Sr2Sc2(B2O5)(BO3)2 (P-1): theory against experiment

Volume. Calculations give 11.47 Å³/atom with r²SCAN0, 11.47 Å³/atom with r²SCAN+rVV10, 11.95 Å³/atom with DFT (PBE) and 11.61 Å³/atom with r2SCAN meta-GGA. In the lab it is 11.60 Å³/atom (diffraction).